First-principles data

crystal  space group  system  theory  remark  result  expt.
Zn3S2Se  Imm2, no. 44  under biaxial strain of -1% in the (010) plane  PBE+D3(BJ)  -  calculated smallest direct gap 1.821 eV  -
Y2GeSiO7  Cm  -  PBE  -  volume 13.9 Å³/atom  -
LuOBiS2  P4/nmm, no. 129  -  PBE+D3(BJ)  -  hole mass (harmonic mean over directions) 0.198 m_e; shear modulus (Hill average) 30.39 GPa; Young's modulus (Hill average) 80.07 GPa; elastic constant C11 155.3 GPa; elastic constant C12 64.31 GPa; elastic constant C13 37.56 GPa  -
MoTa2  P-3m1  -  LDA  -  density of states within about 0.2 eV of the Fermi level 0.902 states/eV per atom  -
AlCu2Ni  P2/m, no. 10  +1% (001) biaxial strain, out-of-plane dimension fixed  PBE  -  density of states within about 0.2 eV of the Fermi level 0.463 states/eV per atom; mean Fermi velocity 5.214 10⁵ m/s; energy relative to the unstrained cell 1.986 meV/atom  -
ScPb2TaO6  Pmm2  +2% uniaxial strain along [001]  PBEsol  -  calculated band gap 2.38 eV  -
GaScYN3  P3m1, no. 156  -3% (0001) biaxial strain, out-of-plane dimension fixed  PBE  -  calculated band gap 0.73 eV  -
Sn2GeC  P-4m2  +2% biaxial strain in the (001) plane  r2SCAN  doubtful  density of states within about 0.2 eV of the Fermi level 0.084 states/eV per atom  -
elpasolite ScNaCs2F6  -  -  PBE  doubtful: it includes the strain energy of another functional's geometry  formation energy -3.50 eV/atom  -
Sc3Hf  P-6m2, no. 187  -  LDA  without LO-TO splitting  highest zone-center phonon 205 cm-1  -
Al4P2AsSb  P-42m, no. 111  -  r2SCAN  -  volume 23.1 Å³/atom  -
3R-molybdenum diselenide  R3m, no. 160  under biaxial strain of -0.75% in the (0001) plane  LDA (VWN)  -  electron effective mass 0.51 m_e  MoSe2 (P63/mmc): electron mass = 0.8 m_e (monolayer)
LiFeNbO4  Imma  +1.2% uniaxial strain along [100]  LDA  doubtful  density of states within about 0.4 eV of the Fermi level 0.375 states/eV per atom; spin polarisation near the Fermi level -76.68 %  -
NiPtRuFe3  P3m1, no. 156  -  LDA  not the ground state; doubtful  spin polarisation near the Fermi level 27.30 %  -
strontium hafnate  R3m, no. 160  -  PBEsol  without LO-TO splitting  highest zone-center phonon 597 cm-1  -
ZrO2  Pca21  -0.5% biaxial strain in the (001) plane  PBEsol  -  static dielectric constant 25.4  ZrO2 (phase not stated): static permittivity = 25 (gate dielectric)
MoTi2N3  I4/mmm, no. 139  at 12 gigapascals  PET-MAD-S 1.6 (machine-learned potential)  -  volume 9.3 Å³/atom  -
ZrSi2O6  C222, no. 21  -  PBE  doubtful: it includes the strain energy of another functional's geometry  formation energy -2.96 eV/atom  -
rutile GeO2  P42/mnm  -  PBE+D3(BJ)-ATM  -  lowest optical phonon at the zone centre (negative if imaginary) 146.1 cm⁻¹; mean electronic relative permittivity 4.522; long-wavelength refractive index (mean over directions) 2.127  electronic permittivity = 4.1 (in the basal plane), refractive index = 2.05 (tetragonal, rutile)
InGaBP3  P3m1  -  PET-OMAD-S (machine-learned potential)  -  volume 18.7 Å³/atom  -
MoIrO5  Amm2, no. 38  -2.4% (001) biaxial strain, out-of-plane dimension fixed  r2SCAN  -  density of states within about 0.2 eV of the Fermi level 0.223 states/eV per atom; energy relative to the unstrained cell 31.76 meV/atom; mean in-plane stress, positive in tension -16.91 GPa  -
ZnSr2N2  I4/mmm, no. 139  under biaxial strain of +2% in the (001) plane  HSE06@PBE  -  calculated smallest direct gap 1.794 eV  -
Fe4In2O9  Pbam, no. 55  -  PBE+U  -  volume 15.5 Å³/atom  -
MgAg2C2O6  R-3, no. 148  -  MACE-MPA-0 (machine-learned potential)  without LO-TO splitting  highest zone-center phonon 1355 cm-1  -
Zr2HfSe6  C2/m, no. 12  under uniaxial strain of +0.8% in the [100] direction  PBE+D3(BJ)  -  lattice constant a 19.52 Å; lattice constant b 3.734 Å; lattice constant c 6.041 Å; density 6.298 g/cm³; mean distance to the nearest neighbour 2.677 Å; shortest distance from Hf to its first shell of neighbours 2.669 Å  -
rock-salt CaSe  Fm-3m  +1.5% uniaxial strain along [110]  SCAN  -  hole mass (harmonic mean over directions) 0.431 m_e; energy relative to the unstrained cell 1.685 meV/atom; uniaxial stress, positive in tension 1.384 GPa  -
HfSnC2  P3m1  -  PET-OMat-S (machine-learned potential)  -  bulk modulus 137 GPa  -
Ti3SnO8  P3m1, no. 156  -  SevenNet-l3i5 (machine-learned potential)  -  volume 25.9 Å³/atom  -
Zn2MgO3  P3m1, no. 156  at 12 gigapascals  PBEsol  -  lowest optical phonon at the zone centre (negative if imaginary) 65.21 cm⁻¹; mean electronic relative permittivity 4.171; long-wavelength refractive index (mean over directions) 2.042  -
Ag2Li  P2/m, no. 10  under uniaxial strain of +1.5% in the [010] direction, other dimensions fixed  PBE  -  density of states within about 0.2 eV of the Fermi level 0.256 states/eV per atom  -
MoRuN2  P-3m1, no. 164  -  PBE  -  volume 10.0 Å³/atom  -
TaMoTe4  P-6m2  +2.4% biaxial strain in the (0001) plane, other dimensions held  rev-vdW-DF2  -  mean distance to the nearest neighbour 2.787 Å; shortest distance from Ta to its first shell of neighbours 2.809 Å; longest distance from Ta to its first shell of neighbours 2.809 Å  -